First-principles data

Within PET-MAD-S 1.6 (machine-learned potential), trigonal Au₃CuIn₂Sn₆ (P3̄m1) is found to have an E_form of 0.0 eV/atom.
B1 americium monophosphide was studied in DFT (PBEsol), where its mean atomic volume equals 22 A^3/atom. Experimentally, AmP (Fm-3m) has a volume of 23.29 Å³/atom (diffraction).
Within vdW-DF, a neutral N interstitial in BaLaTi2O6 (P4/mmm) (30-atom cell) is found to have an average DOS within approximately ±0.4 eV of the Fermi level of 0.248 states/eV per atom.
Within DFT (PBEsol), tetragonal Ti₂NbGe₂ (P4/mbm) is found to have an E_form of -0.7 eV/atom.
A substitutional Ge impurity at the Pt site in trigonal Pt₂In₃ (P3̄m1) (1 in every 12 substituted) was studied in r2SCAN meta-GGA, where its unit-cell parameter a equals 4.586 Å, its lattice parameter c equals 5.611 Å, its average bond length at the dopant site (11 nearest neighbors) equals 3.031 Å and its volume change per atom equals 1.583 %.
Within PET-OMat-S (machine-learned potential), the (110) surface of Ti3MnPd4 (P4/mmm) (8.7 Å film) is found to have an E_surf of 1.7 J m⁻².
C54 titanium disilicide was studied in DFT (PBEsol), where its average DOS within approximately ±0.4 eV of the Fermi level equals 0.367 states/eV per atom.
A (0 0 1)-oriented surface of monoclinic Pt₂Au₃Ag₂ (C2/m) (film thickness 17.0 Å) was studied in HSE03, where its calculated E_gap equals 0.0 eV.
Ca3Cu2Zn2P4 (P-3m1) was studied in r2SCAN meta-GGA, where its unit-cell parameter a equals 4.014 Å and its lattice parameter c equals 14.68 Å. In experiments on it, a = 4.034, c = 14.604 Å (diffraction).
Within r2SCAN meta-GGA, a (1 1 0)-oriented surface of cubic Y₂CoZn (Fm3̄m) (film thickness 4.8 Å) is found to have a mean NN distance of 2.553 Å, a geometric slab thickness excluding atomic radii of 2.689 Å and a smallest interatomic separation of 2.476 Å.
Within MACE-MPA-0 (machine-learned potential), Ta5WC6 (C2/m) (remark: without LO-TO splitting) is found to have a top zone-centre optical mode of 660 cm^-1.
Within r2SCAN meta-GGA, hexagonal LiBeAs (P6₃mc) is found to have an E_form of -0.6 eV/atom.